Simulation summary

Measurements on K2MnS2 (Ibam) find a = 6.932, b = 12.636, c = 6.179 Å (diffraction, on the paper's own axes). When K₂MnS₂ [Ibam] (uniaxial strain ∥ [100]: -1.5%) is calculated with r2SCAN meta-GGA, the cell length a is 6.761 Å, the b lattice parameter is 12.75 Å, the unit cell dimension c is 6.296 Å, the calculated density is 2.413 g/cm³, the mean nearest-neighbour (NN) spacing is 2.734 Å and the minimum first-shell distance around S is 2.438 Å.